compound & space group & case & theory & result & measured \\
\hline
CoPdGe$_2$Si$_2$ & R-3m & - & rev-vdW-DF2 & volume 15 Å³/atom & - \\
K2SCl4I2 & I4/m & - & GGA-PBEsol & mean electronic relative permittivity 4.966; long-wavelength refractive index (mean over directions) 2.228 & - \\
SrSnN$_2$ & I-42d & - & rev-vdW-DF2 & volume 17 Å³/atom & - \\
Cd$_2$Zn$_3$S$_3$Te$_2$ & R3m & - & SG4 & volume 25 Å³/atom & - \\
ZrS$_2$ & Pbca & - & r²SCAN & volume 20 Å³/atom & - \\
Zn$_2$SnSiAs$_4$ & I-42m & (001)-plane biaxial strain: -1.6% & r²SCAN & energy relative to the unstrained cell 4.229 meV/atom; mean in-plane stress, positive in tension -1.865 GPa & - \\
otavite (CdCO3) & R-3c & at 4.5 GPa & r²SCAN & volume 11 Å³/atom & CdCO3 (R-3c) at ambient pressure: volume 11.39 Å³/atom (diffraction) \\
rhombohedral Br$_6$In$_2$LaNa & R3 & - & evGW@r2SCAN & computed band gap 6.3 eV & - \\